Calculated properties

* GaIn<sub>2</sub>SbTe<sub>6</sub> in Pm: r2SCAN meta-GGA (remark: doubtful: it includes the strain energy of another functional's geometry) ΔH<sub>f</sub> -0.27 eV atom⁻¹
* NaNCO in R3m: LAK ΔH<sub>f</sub> -1.13 eV atom⁻¹; vs lab value: formation enthalpy -405 kJ/mol (298.15 K, critically evaluated thermochemical data)
* Be<sub>2</sub>Au in Fd-3m: r2SCAN meta-GGA atomic volume 10.9 A^3/atom
* ordered MoSi<sub>0.5</sub>Ge<sub>0.5</sub> in Cmmm: OFR2 atomic volume 14.7 A^3/atom
* Ba<sub>2</sub>Zn<sub>2</sub>SiAl in P-6m2: PET-MAD-S 1.6 (machine-learned potential) stiffness matrix element C44 22.79 GPa, Poisson's ratio from the Hill-averaged bulk and shear moduli 0.281, longitudinal sound velocity v<sub>l</sub> (polycrystalline) 3.781 km s⁻¹, polycrystalline shear wave velocity 2.086 km s⁻¹, elastic Debye temperature θ<sub>D</sub> 227.3 K
* Zn<sub>3</sub>ScS<sub>4</sub> in Cmmm, with the lattice vectors of Mg<sub>3</sub>ScS<sub>4</sub>: r2SCAN meta-GGA density of states within about 0.2 eV of the Fermi energy 0.369 states/eV per atom
* Hg<sub>3</sub>PbS<sub>3</sub>Te in Pmn2<sub>1</sub>: PET-OMat-S+D3(BJ) (machine-learned potential) atomic volume 27.3 A^3/atom
* ordered CuIn<sub>0.5</sub>Al<sub>0.5</sub>S<sub>2</sub> in I-4: r2SCAN meta-GGA atomic volume 19.7 A^3/atom
* ordered Sn<sub>0.25</sub>Ge<sub>0.75</sub>Se<sub>0.25</sub>Te<sub>0.75</sub> in Pm, biaxial ε<sub>∥</sub> = -1%, (001) plane: DFT-LDA atomic volume 26.2 A^3/atom
* cubic perovskite CsYbCl3 in Pm-3m: PBEsol+SOC lowest Γ-point phonon frequency excluding acoustic modes (imaginary reported as negative) 39.50 cm^-1
* Ba<sub>2</sub>CaScSb<sub>2</sub> in P-4m2: vdW-DF3-opt1 mixing energy relative to BaCaSb and BaScSb in the P4/nmm structure 46.87 meV/atom
* TaRu<sub>3</sub>Ge<sub>2</sub> in P4/mmm, under uniaxial strain of +1.6% in the [001] direction: DFT (PBEsol) (remark: without LO-TO splitting) ω<sub>max</sub>(Γ) 253 cm^-1